Computed values

orthorhombic CrOCl (space group Pmmn), transition: Curie / r2SCAN+U+rVV10 fit to orders / Curie–Weiss temperature Θ$_{CW}$ from exchange parameters fitted to magnetic orderings: 127 K / magnon bandwidth from energy mapping: 37 meV [observed: Curie-Weiss temperature 19.2 K (from the magnetic susceptibility, on a single crystal)]